Calculated properties

With GFN1-xTB (tight binding), we obtain for ordered Si1.5Ge0.5C (space group C2) (remark: doubtful: it relaxed to a cell whose proportions differ from the given one's by over 8%) a volume of 14.8 Å³/atom. Calculations on silicon (Si) with GGA-PBEsol yield a volume of 20.0 Å³/atom. Measurements on it find a volume of 20.02 Å³/atom (298 K, diffraction). With GGA-PBEsol, we obtain for AgGaNBr (space group R3m) a volume of 16.9 Å³/atom. Calculations on Nb2WMo2 (space group C2/m) with GGA-PBEsol yield a volume of 16.1 Å³/atom. Calculations on ordered InAs0.5P0.5 (space group P-4m2) with MACE-MPA-0 (machine-learned potential) yield a volume of 28.1 Å³/atom. With GGA-PBEsol, we obtain for ordered Sn0.5Ge0.5O2 (space group Pmn21) a volume of 10.8 Å³/atom. Calculations on Mg2CdPI2Cl (space group P4/mmm) with PET-OMat-S (machine-learned potential) yield a volume of 27.0 Å³/atom. With GGA-PBEsol, we obtain for ordered Sc0.5In0.25Al0.25N (space group Pmm2) a volume of 10.9 Å³/atom.